First-principles data

IrIn2O6 in No. 58 / DFT (PBEsol) / K0: 103 GPa
ZrW2O8 in No. 12 / PET-OMat-S (machine-learned potential) / K0: 52 GPa; vs experiment: ZrW2O8 (alpha, cubic, P213): bulk modulus = 75.5 GPa (single crystal, 300 K, pulse-echo ultrasound)
Fe2Ir5Ni2 in No. 12 / DFT (PBEsol) (remark: not the ground state) / K0: 283 GPa
Y4HfC4N in No. 87 / PET-OMat-S (machine-learned potential) / K0: 140 GPa
La2Os4Ga3CuC2 in No. 107 / DFT (PBEsol) / K0: 189 GPa
RhPd3Au5 in No. 44 / MACE-MPA-0 (machine-learned potential) / K0: 146 GPa
Ba2Mg6Sn3 in No. 189 / SevenNet-l3i5 (machine-learned potential) / K0: 34 GPa
ZnN6 in C2 / PET-OMat-S (machine-learned potential) / K0: 15 GPa